Simulation summary

| formula | symmetry | system | method | remark | result | experimental value |
|---|---|---|---|---|---|---|
| CsLiZrF6 | P312, trigonal | - | GW (G0W0 from r²SCAN) | - | calculated bandgap energy 10.75 eV | - |
| ordered Pt3Al0.5In0.5 | P4/mmm, tetragonal | P4/mmm order with 67% unlike pairs | AM05 | - | near-Fermi-level density of states (DOS, window half-width ≈ 0.4 eV) 0.648 states/eV per atom | - |
| ordered Cd0.4Mg0.6S0.6Se0.4 | Imm2, orthorhombic | +0.8% biaxial strain in the (010) plane | BEEF-vdW | - | CBM effective mass 0.20 m₀ | - |
| AgHgInTe3 | Cm | Cm order with 57% unlike pairs | r²SCAN | - | energy relative to the Cm ordering with 71% unlike pairs 11.62 meV/atom | - |
| WMoRu5Ag | Amm2, orthorhombic | - | GGA-PBEsol | doubtful: the average over energy may be far from the value at the Fermi level itself, and can even change the other way | near-Fermi-level density of states (DOS, window half-width ≈ 0.2 eV) 0.783 states/eV per atom | - |
| Na2O | Pnma | - | HSE | - | calculated bandgap energy 3.52 eV | - |
| Hf2PtS2Se4 | Cm, monoclinic | -2% uniaxial strain along [001] | r²SCAN+D3(BJ) | doubtful | harmonic average of the effective mass of holes over crystal directions 0.425 m₀ | - |
| ZrTaSn2Te8 | P2/m | - | MS-B86bl | doubtful: it includes the strain energy of another functional's geometry | formation enthalpy -0.34 eV per atom | - |
| alpha-cristobalite germanium dioxide | P4_12_12, tetragonal | - | M11-L | - | calculated E_g (direct) 3.942 eV | GeO2 (rutile, P42/mnm): band gap 4.68 eV (10 K, optical absorption) |
| MgZn2Se3 | P-3m1, trigonal | - | r²SCAN | - | D_calc 5.606 g/cm^3; nearest-neighbor distance averaged over all atoms 2.677 Å; cell length a 3.797 Å; cell length c 18.60 Å; ⟨d⟩ from the Se site to its 6 NNs 2.685 Å | - |
| VSi2C3 | Cm, monoclinic | - | PBEsol+DMFT | - | largest paramagnetic-state d-shell local moment at long times 0.511 μB; highest instantaneous on-site magnetic moment of the d electrons 1.771 μB; m*/m_band 1.372 | - |
| ordered CdGeP0.5As0.5Bi | P1, triclinic | P1 order with 67% unlike pairs | GGA-PBEsol | - | configurational energy (C2 ordering taken as zero) -29.39 meV/atom | - |